{"formula": "Al3PAs2", "sg": "I-4m2", "xc": "PET-OMat-S+D3(BJ) (machine-learned potential)", "formation energy [eV per atom]": -0.46}
{"formula": "hexagonal ZnSc₃C", "sg": "#176", "case": "with the lattice vectors of Sc₃ZnO", "xc": "HISS", "theoretical band gap [eV]": 0.00}
{"formula": "trigonal Bi₂SrS₆", "sg": "#162", "xc": "HSE06", "theoretical band gap [eV]": 0.79}
{"formula": "triclinic HfNa₂Cs₂Se₃S", "sg": "#1", "xc": "rev-vdW-DF2", "electron effective mass [electron masses]": 0.44}
{"formula": "orthorhombic Ca₂GeSi", "sg": "#38", "xc": "r²SCAN", "volume [Å³ per atom]": 24.1}
{"formula": "TiNbSe4", "sg": "P-3m1", "xc": "r²SCAN+D3(BJ)", "density of states within about 0.2 eV of the Fermi level [states/eV per atom]": 0.473}
{"formula": "Ag2ZnGa", "sg": "Fmmm", "xc": "rev-vdW-DF2", "density of states within about 0.4 eV of the Fermi level [states/eV per atom]": 0.293}
{"formula": "trigonal Zn₂BeTe₃", "sg": "#156", "case": "at 0.5 GPa", "xc": "TM", "remark": "doubtful: the cell isn't fully relaxed", "theoretical smallest direct gap [eV]": 2.145}
{"formula": "tetragonal LiBS₂", "sg": "#122", "xc": "PBEsol", "volume [Å³ per atom]": 14.5}
{"formula": "Ca2RhCuGa", "sg": "Imm2", "case": "at 0.5 GPa", "xc": "r²SCAN", "lattice constant a [Å]": 4.166, "lattice constant b [Å]": 8.982, "lattice constant c [Å]": 5.441, "density [g/cm³]": 5.160, "mean distance to the nearest neighbour [Å]": 2.708, "shortest distance from Ca to its first shell of neighbours [Å]": 3.036}
{"formula": "orthorhombic GaInPSb", "sg": "#31", "xc": "AM05", "remark": "doubtful: it includes the strain energy of another functional's geometry", "formation energy [eV per atom]": -0.15}
{"formula": "trigonal HgCd₃S₃Te", "sg": "#156", "xc": "PBEsol", "elastic constant C44 [GPa]": 12.35, "Poisson's ratio (Hill average)": 0.374, "longitudinal speed of sound in a polycrystal [km/s]": 3.544, "transverse speed of sound in a polycrystal [km/s]": 1.591, "elastic Debye temperature [K]": 178.1}
{"formula": "monoclinic Bi₂Sn₂Te₅", "sg": "#8", "xc": "LDA", "volume [Å³ per atom]": 33.1}
{"formula": "Cd5S4Se", "sg": "R3m", "xc": "mBEEF", "formation energy [eV per atom]": -0.74}
{"formula": "tetragonal Ga₄ReMn₃Si₄", "sg": "#107", "xc": "HISS", "volume [Å³ per atom]": 12.3}
{"formula": "cotunnite-type PbBr₂", "sg": "#62", "case": "at 6 GPa", "observed": "PbBr2 (Pnma) at ambient pressure: volume 30.32 Å³/atom (diffraction)", "xc": "PBEsol", "volume [Å³ per atom]": 25.6}